compound, space group, system, functional, remark, result, experiment
TiZrC2, P4/mmm, on the lattice of TiTaC2, GGA-PBE, -, "C13 144.6 GPa; C33 681.5 GPa; C44 173.9 GPa; polycrystalline Poisson's ratio ν (Hill average) 0.239; speed of sound (longitudinal, polycrystalline) 9.683 km/s; transverse sound velocity vt of the polycrystalline aggregate 5.674 km/s", -
Ag2Ga2SSe3, P3m1, -, PBEsol+D3(BJ), doubtful: it includes the strain energy of another functional's geometry, ΔEf -0.02 eV/atom, -
GaSb3SeTe5, -, atomically thin sheet, GGA-PBEsol, doubtful, electron affinity χ 4.69 eV, -
PbZnSe2, R-3m, -1.2% biaxial strain in the (0001) plane, revPBE+D3(BJ), doubtful, average DOS within approximately ±0.2 eV of the Fermi level 0.053 states/eV per atom, -
BeCd4Se2Te3, Cm, -1% uniaxial strain along [001], r²SCAN, -, lattice parameter a 22.81 Å; b lattice parameter 4.387 Å; c 6.170 Å; ρ 5.580 g/cm^3; mean nearest-neighbour (NN) spacing 2.572 Å; shortest bond length from Cd to its first coordination sphere 2.662 Å, -
zinc-blende cadmium(II) selenide, -, -, MACE-MPA-0+D3(BJ) (machine-learned potential), -, bulk modulus B 44 GPa, CdSe (P63mc): bulk modulus 55 GPa
KHoCrO4, P212121, -, PBE+U, -, atomic volume 13.3 Å3/atom, -
Ga2SeS, R3m, -, PBE+D3(BJ), without LO-TO splitting, highest optical phonon frequency at Γ 340 1/cm, "GaSe0.5S0.5 (alloy, layered hexagonal, P63/mmc): highest zone-centre phonon 340 cm⁻¹ (Raman spectroscopy)"
wurtzite mercuric selenide, P63mc, on the lattice of CdSe, GGA-PBE, -, lowest optical phonon frequency at Γ (imaginary shown as negative) 18.26 1/cm, -
zirconium orthogermanate, P4/nbm, -, GGA-PBE, -, static k value 21.4, -
PbRu2SnO6, P4/mmm, -, GGA-PBEsol, -, average DOS within approximately ±0.2 eV of the Fermi level 1.009 states/eV per atom, -
zinc-blende ZnS, F-43m, "+1% uniaxial strain along [110], other dimensions held", PBE+D3(BJ), -, E(ε) − E(0) 0.737 meV/atom; uniaxial stress (tension positive) 1.298 GPa, -
InAl2P3, Cmc21, -0.75% biaxial strain in the (001) plane, GFN1-xTB (tight binding), -, E(ε) − E(0) 1.158 meV/atom; mean in-plane stress (negative in compression) -1.107 GPa, -
SbPF10, P-1, on the lattice of BiPF10, PBE+D3(BJ), -, mean nearest-neighbour (NN) spacing 1.747 Å; average nearest-neighbor distance at the 6-coordinate Sb site 1.940 Å, -
wurtzite InN, P63mc, +0.75% uniaxial strain along [1-100], GGA-PBEsol, -, atomic volume 15.4 Å3/atom, unstrained InN (P63mc): volume 15.39 Å³/atom (diffraction)
SnSi2, P-3m1, -, PW91, -, calculated bandgap 0.00 eV, -
GeC3O8, C2, -, optB88-vdW, -, conduction-band effective mass 0.85 m0, -
MnCoPd2, Pmmm, -, GGA-PBE, -, magnetic moment per atom 1.59 μ_B/atom, -
Fe2Co5Ni3, P3m1, -, SevenNet-0 (machine-learned potential), -, lowest optical phonon frequency at Γ (imaginary shown as negative) 29.95 1/cm, -
ScTaO4, I-4m2, +1.5% uniaxial strain along [100], GGA-PBEsol, -, conduction-band effective mass 0.47 m0, -
GeBiSbSe4, -, atomically thin sheet, HSE, -, calculated minimum direct band gap 1.416 eV, -
ZrSiGe2, P-4m2, -, revPBE, -, ΔEf 0.32 eV/atom, -
Y3Ga2Al3N8, Pm, -, GGA-PBEsol, -, calculated minimum direct band gap 1.903 eV, -
B2 nickel monoaluminide, -, -0.75% biaxial strain in the (111) plane, GGA-PBEsol, -, average DOS within approximately ±0.2 eV of the Fermi level 0.408 states/eV per atom; average band velocity magnitude at EF 7.074 10⁵ m/s; E(ε) − E(0) 1.831 meV/atom; mean in-plane stress (negative in compression) -2.961 GPa, -
SnPtS4, P3m1, +1.6% biaxial strain in the (0001) plane, WC, -, conduction-band effective mass 0.54 m0, -
ilmenite LN, -, -1.2% biaxial strain in the (0001) plane, GGA-PBEsol, -, lattice parameter a 5.133 Å; c 14.24 Å; ρ 4.534 g/cm^3; mean nearest-neighbour (NN) spacing 1.925 Å; shortest bond length from O to its first coordination sphere 1.880 Å; longest O bond length in the first coordination shell 2.222 Å, "unstrained LiNbO3 (R-3): a = 5.212, c = 14.356 Å (diffraction); unstrained LiNbO3 (point group 3m, R3c): density 4.7 g/cm³ (single crystal)"
Mn2PtPd, Pmmm, +1.2% uniaxial strain along [100], GGA-PBE, -, maximum local spin moment 3.781 μB, "unstrained Mn2PtPd (alloy, P4/mmm): ordered moment 4.09 μB (for Mn, 296 K, neutron powder diffraction)"
HfSn2S5Se, -, "atomically thin sheet, -1.5% biaxial strain in its plane", HSE06@PBE, doubtful, electron affinity χ 5.25 eV, -
SrCaCd4Bi4, P2/m, +3% biaxial strain in the (001) plane, GGA-PBEsol, -, atomic volume 31.8 Å3/atom, -
BaPbZr2O6, Pmm2, +1.5% uniaxial strain along [001], r²SCAN, -, calculated bandgap 4.10 eV, -
WC-type tantalum monocarbide, -, -, PET-MAD-S 1.6 (machine-learned potential), -, ΔEf -0.29 eV/atom, "TaC (Fm-3m): formation enthalpy -144.7 kJ/mol, or -0.7499 eV/atom (298 K)"
Y2VP2O2, P-6m2, at 2.5 GPa, GGA-PBE, doubtful, average DOS within approximately ±0.2 eV of the Fermi level 0.340 states/eV per atom, -